Simulation summary

crystal & symmetry & system & functional & remark & result & experimental value \\
\hline
ordered Al₀.₂₅Ga₀.₇₅P & P-43m, no. 215 & - & MACE-MPA-0+D3(BJ) (machine-learned potential) & - & volume 20.2 Å³/atom & - \\
orthorhombic nickel germanide & Pnma, no. 62 & Al-for-Ge substitution, substituted fraction x = 1/16 & PBE & - & lattice constant a 5.403 Å; lattice constant b 3.461 Å; lattice constant c 5.858 Å; mean distance from the doped site to its 6 nearest neighbours 2.466 Å; change in volume per atom -0.285 % & - \\
(110) fct PtCo surface & - & 5.7 Å thin film & PBE & - & surface energy 2.20 J/m2 & - \\
GaAlV₂O₆ & R3, no. 146 & - & AM05 & doubtful & density of states within about 0.4 eV of the Fermi level 0.402 states/eV per atom; spin polarisation near the Fermi level 91.12 % & - \\
(11-20) ordered Hf₀.₇₅Zr₀.₂₅ surface & P-6m2, no. 187 & 8.0 Å thin film & PET-OMat-S (machine-learned potential) & - & surface energy 1.80 J/m2 & - \\
zirconium monosilicide (ZrSi) & P6₃/mmc, no. 194 & - & RPBE & doubtful & density of states within about 0.2 eV of the Fermi level 0.352 states/eV per atom & - \\
Pd₃CuZr₃Si₂ & P-62m, no. 189 & - & SevenNet-l3i5 (machine-learned potential) & - & formation energy -0.82 eV/atom & - \\
Na₄RbCsB₂O₆ & Pmm2, no. 25 & - & MACE-MPA-0 (machine-learned potential) & - & shear modulus (Hill average) 19.81 GPa; Young's modulus (Hill average) 51.57 GPa; highest zone-centre vibration of the computed cell 1158 cm⁻¹; energy of mixing from CsNa2BO3 and RbNa2BO3 in the Pmmn structure 1.531 meV/atom; Poisson's ratio (Hill average) 0.301; longitudinal speed of sound in a polycrystal 4.497 km/s & - \\
ferroelectric lithium tantalate & R3c, no. 161 & Hg-for-Li substitution, substituted fraction x = 1/14 & HSE06@PBE & - & theoretical widest gap near the Fermi level 3.874 eV; theoretical gap between filled and empty levels 1.231 eV; net spin moment of the cell 1 μB; largest spin moment on one atom 0.359 μB & undoped LiTaO3 (R3c): band gap = 4.8 eV (powder, UV-vis diffuse reflectance) \\
(100) GeSi₅ surface & Imm2, no. 44 & H-capped slab of thickness 7.8 Å & PBE & - & distance between the film's outermost nuclei other than H 5.832 Å; shortest distance between two atoms other than H 2.352 Å & - \\
(11-20) ordered Ga₀.₅Al₀.₅P surface & R3m, no. 160 & 3.9 Å thin film & PBE & - & electron affinity 3.75 eV & - \\
(110) rock-salt barium oxide surface & Fm-3m, no. 225 & 7.9 Å thin film & PBE & - & mean distance to the nearest neighbour 2.519 Å; distance between the film's outermost nuclei 5.940 Å; shortest distance between two atoms 2.512 Å & - \\
Nb₄ZrHf₃N₈ & P-6m2, no. 187 & neutral Hf on the Nb site (site 2 of 2), supercell size: 32 atoms, reference: pure elements & PBEsol & - & formation energy -1.07 eV & - \\
boron nitride (BN) & P-6m2, no. 187 & 2D sheet, 3-layer & r2SCAN+rVV10 & - & theoretical smallest direct gap 5.243 eV & BN (hexagonal (layered), P63/mmc): smallest direct gap = 6.42 eV (film, 300 K, photocurrent excitation spectroscopy) \\
Ga₆AsSb₅ & P3m1, no. 156 & neutral Sb-site vacancy (site 1 of 5), supercell size: 36 atoms, reference: pure elements & LDA & doubtful & formation energy 2.61 eV & - \\
Sn3GeS2Se6 & - & sheet & PBEsol & - & energy of mixing from Sn2SSe3 and Ge2SSe3 as such sheets 11.08 meV/atom & - \\